- monoclinic boron phosphate in Pc: PBE0 volume 10.6 Å³/atom; vs experiment: BPO4 (P3121): volume 9.48 Å³/atom (diffraction)
- monoclinic sodium antimony disulfide: r2SCAN density 3.56 g/cm³, energy above competing phases -55 meV/atom, cohesive energy 3.19 eV/atom; vs experiment: NaSbS2 (β, NaCl type, high-temperature modification, Fm-3m): density 3.54 g/cm³ (directly measured, not X-ray density)
- trigonal TlRb2IBr2 in P-3m1: PBEsol change of the mean refractive index with pressure 48.91 10⁻³ per GPa, largest stress-optic coefficient 141.11 per TPa, largest acousto-optic figure of merit for longitudinal sound 365.65 10⁻¹⁵ s³/kg
- trigonal MnLiTe2 in P3m1: r2SCAN formation energy -0.57 eV/atom